crystal  symmetry  system  theory  remark  result  expt.
Rh3As2  P-3m1  -  HSE06  -  mean density of states in a window of roughly ±0.2 eV centred on EF 0.797 states/eV per atom  -
IrLiK₂H₆  P3̄m1  -  HSE06  -  computed min. direct gap 4.662 eV  -
Hg₃Pb₃SeTe₅  Pmm2  -  r2SCAN  -  effective mass of electrons 0.28 m_0  -
ZnCs₂Cl₄  I4/mmm  -  HSE06  -  lowest Γ-point phonon frequency excluding acoustic modes (imaginary reported as negative) -70.92 cm⁻¹  -
Au2Al2SeS3  P1  -  r2SCAN+rVV10  doubtful: it includes the strain energy of another functional's geometry  formation energy from the elements -0.80 eV per atom  -
Mg₂SrAs₂  P3̄m1  +4.5% [0001] uniaxial strain  PBEsol  -  lowest Γ-point phonon frequency excluding acoustic modes (imaginary reported as negative) 99.90 cm⁻¹; lattice thermal conductivity at room temperature, averaged over x, y and z 5.210 W/m·K; basal-plane (⊥ c) lattice thermal conductivity at room temperature 5.389 W/m·K; c-axis component of the lattice thermal conductivity tensor at room temperature 4.851 W/m·K; lattice thermal conductivity (κxx + κyy + κzz)/3 at room temperature with one isotope per element 5.264 W/m·K  -
Ru₃Ti₃C₂N₄  P3m1  -  optPBE-vdW  -  cell volume per atom 10.3 Å³/atom  -
Al₄Fe₃MnY₂C₂  Fmmm  -  HSE06  -  formation energy from the elements 0.08 eV per atom  -
Nb2RuMo  C2/m  -  SG4  -  computed bandgap energy 0.00 eV  -
RbCd₄P₂Bi  R3̄m  -  SOGGA  -  cell volume per atom 26.9 Å³/atom  -
TiNa₂TeO₆  R3  -  PBEsol+DMFT  -  long-time d-shell moment in the paramagnet (maximum over sites) 0.000 Bohr magnetons; instantaneous d-shell moment (maximum over sites) 1.149 Bohr magnetons  -
Sn₂Eu₃Se₂Te₃  R3m  -  PBEsol  -  maximum atom-resolved spin moment 6.843 Bohr magnetons  -
Cd3SnSe4  I-42m  +1% uniaxial strain along [100]  PBEsol  -  strain energy per atom 0.156 meV per atom; σ (uniaxial, tension positive) 0.168 GPa  -
TiHf₂SeS₅  P1  -  HSE03  -  computed bandgap energy 1.09 eV  -
Au₄Se₄Br₃Cl  P1  -  HSE06+D3(BJ)  -  B0 26 GPa  -
In₂PSb  C2/m  -  PET-OMat-S (machine-learned potential)  -  cell volume per atom 25.1 Å³/atom  -
Al₅N₂P₂As  R3m  -  PET-OMat-S (machine-learned potential)  -  B0 95 GPa  -
Al₂GaInSb₂As₂  Cm  -  r2SCAN  -  transverse acoustic velocity vT in polycrystalline form 2.085 km/s; Debye temperature derived from elastic moduli 247.7 K  -
AlZnAsS  R3m  -  PBEsol  without LO-TO splitting  highest Γ-point phonon frequency 407 cm⁻¹  -
CdPb₃SeTe₃  Amm2  -  r2SCAN  -  hole conductivity effective mass (directional harmonic mean) 0.154 m_0  -
AlNiGe  F4̄3m  +0.8% [110] uniaxial strain  SevenNet-l3i5 (machine-learned potential)  -  lowest Γ-point phonon frequency excluding acoustic modes (imaginary reported as negative) 191.9 cm⁻¹  -
quartz-type AlAsO₄  -  (0001) in-plane biaxial strain of +0.75%  PET-OMat-S (machine-learned potential)  -  cell volume per atom 14.8 Å³/atom  unstrained AlAsO4 (P3121): volume = 13.68 Å³/atom (diffraction)
AgPN2  I-42d  at 12 GPa  ωB97X  -  computed min. direct gap 9.652 eV  -
LaYZn2In2  P-3m1  -  mBEEF  -  mean density of states in a window of roughly ±0.2 eV centred on EF 0.557 states/eV per atom  -